Simulation summary

orthorhombic silicon disulfide; PBEsol+D3(BJ) (remark: doubtful: it relaxed to a cell whose proportions differ from the given one's by over 8%; without LO-TO splitting); highest phonon wavenumber at q = 0 (without LO–TO splitting): 617 1/cm [experiment: highest zone-centre phonon = 630 cm⁻¹ (bulk chain structure of edge-sharing tetrahedra, Raman)]
GaCl2Br [C2/m]; HSE06+D3 (remark: without LO-TO splitting); highest phonon wavenumber at q = 0 (without LO–TO splitting): 431 1/cm